First-principles data

Compound	Symmetry	Case	Functional	Remark	Result	expt.
BaYCu2O5	P4/mmm	(101)-oriented surface	r²SCAN	-	work function φ 3.90 eV	-
La2PtBiSb	R3m	-	r²SCAN+D4	-	density ρ 9.00 g/cc; energy above the convex hull of competing phases 23 meV atom⁻¹; D(EF) 0.16 per eV per atom	-
Cd3InCr8AsS15	Pm	(110)-oriented surface	r²SCAN	may be polar	surface energy per unit area 0.76 J m-2	-
CaIrO3	Pnma	-	r²SCAN	-	bulk elastic modulus 194 GPa	bulk modulus 198 GPa (single crystal, single-crystal compression to 8 GPa)